DFT results

With PBEsol, we obtain for monoclinic As₂Nb₃P₂Ta [Cm, #8] (+1% biaxial strain in the (001) plane) a largest P–ligand distance in the first coordination shell of 2.553 Å and a strain perpendicular to the (001) plane of -0.823 %.

Calculations on CsPdNiF5 [Imma] with r²SCAN yield a magnetic moment of 0.00 Bohr magnetons per atom.

With PBE, we obtain for trigonal HfSeTe [P3̄m1, #164] (remark: doubtful: it includes the strain energy of another functional's geometry) a heat of formation of -0.97 eV atom⁻¹.

Calculations on cubic NbO₃Sr with PBE yield a calculated density of 5.663 g cm⁻³, an avg. NN distance rNN of 2.199 Å, an a of 4.062 Å and a mean distance d_avg of the 6 nearest atoms from the Nb site of 2.031 Å. When it is measured, a = 4.02 Å (cubic perovskite).

With PET-MAD-S 1.6 (machine-learned potential), we obtain for orthorhombic Ge₂HfO₈Si [Cmm2, #35] a minimum optical phonon frequency ω_min at the Γ point (imaginary modes negative) of 104.9 cm⁻¹.

Calculations on tetragonal AlLa₂O₆V [P4/mmm, #123] with PBE yield a magnetic moment of 0.19 Bohr magnetons per atom.

With WC, we obtain for tetragonal Sb₂SnTe₄ [I4̄m2, #119] a computed band gap Eg of 0.00 eV.

With PBE, we obtain for NbZr2O6 [P-3m1] a cell volume per atom of 10.9 Å³/atom.

With PBE, we obtain for periclase (MgO) (+1.5% biaxial strain in the (111) plane) an energy relative to the unstrained structure of 5.045 meV/atom and a mean biaxial stress (tension positive) of 5.326 GPa.

With rigid-ion Morse (force field), we obtain for BaCaO2 [P-6m2] a c44 of 32.35 GPa.

Calculations on cubic DyLiPd₄ [F4̄3m, #216] with PBEsol yield a density of states N(E) averaged over approximately EF ± 0.2 eV of 3.252 states/eV per atom, a spin polarization P close to the Fermi level of -81.70 % and a highest spin moment of any atom of 4.657 Bohr magnetons.

With PBEsol, we obtain for C15 MgZn2 [Fd-3m] (-2% biaxial strain in the (001) plane) (remark: doubtful) an energy relative to the unstrained structure of 7.155 meV/atom.